Calculated properties

- tetragonal CuMnTe2 (P-4m2, #115), neutral Mn-on-Te antisite (MnTe), calculated in a cell of 32 atoms: LDA density of states within about 0.4 eV of the Fermi level 0.452 states/eV per atom, spin polarisation near the Fermi level 61.97 %, net spin moment of the cell 39.01 μB, largest spin moment on one atom 4.603 μB
- Mg2GeO4 (Pbam), neutral O interstitial, 28-atom cell: M05 calculated widest gap near the Fermi level 6.185 eV, calculated gap between filled and empty levels 6.185 eV; vs measured: Mg2GeO4 (spinel, Fd-3m): optical gap 5.1 eV (film, spectroscopic ellipsometry)
- orthorhombic Nb2TiVO8 (Cmmm, #65): PBEsol net magnetic moment 0.2 μB/atom
- Sr3V2O8 (R-3m), Bi substituting for V, 1 in 4: RS-DDH calculated widest gap near the Fermi level 4.496 eV, calculated gap between filled and empty levels 4.496 eV; vs measured: undoped Sr3V2O8 (R-3m): optical gap 3.75 eV (powder, diffuse reflectance edge)
- trigonal Co2Pt3Ni (P-3m1, #164): EAM (force field) (remark: without LO-TO splitting) highest zone-center phonon frequency 249 cm-1
- ordered Hf0.75Ti0.25SSe, 2D sheet: optB88-vdW electron affinity 5.6 eV
- rhombohedral Au2Cu3 (R-3m, #166), (0001) surface plane, film thickness 10.7 Å: r2SCAN+rVV10 density of states within about 0.2 eV of the Fermi level 0.267 states/eV per atom
- hexagonal Sc2SbBi (P63/mmc, #194): MACE-MPA-0 (machine-learned potential) bulk modulus 63 GPa
- trigonal GaAl5P2As4 (P3m1, #156), neutral Al-on-P antisite (AlP) (next to 4 Al), calculated in a cell of 48 atoms: PBEsol+D3 (remark: doubtful) calculated widest gap near the Fermi level 0.207 eV
- tetragonal NbPd6Cu (P4/mmm, #123), Fe-for-Cu substitution (FeCu), site fraction 1/4: BEEF-vdW density of states within about 0.4 eV of the Fermi level 0.707 states/eV per atom, spin polarisation near the Fermi level -6.20 %, net spin moment of the cell 4.211 μB, largest spin moment on one atom 3.321 μB
- monoclinic GaAl3AsP2Bi (Cm, #8): PBEsol transverse speed of sound in a polycrystal 2.865 km/s, elastic Debye temperature 331.8 K
- K2Sn3Te5 (C2/m), (100) surface, 13.6 Å film: r2SCAN ionization energy 3.9 eV
- tetragonal MgZr2Rh (P4mm, #99): PBEsol elastic Debye temperature 350.4 K
- trigonal ordered CdSe0.125Te0.875 (P3m1, #156): HSE06 calculated widest gap near the Fermi level 1.310 eV, calculated gap between filled and empty levels 1.310 eV
- tetragonal ordered Y2Si0.5Ge0.5S (I-4m2, #119): HSE06 calculated band gap 0.0 eV
- trigonal Nb6Mn3O11 (P-3m1, #164), neutral native Nb interstitial (Nb_i), 40 atoms per supercell, pure elements as reference: r2SCAN+rVV10 (remark: not the ground state; doubtful: it includes the strain energy of another functional's geometry) formation energy 2.5 eV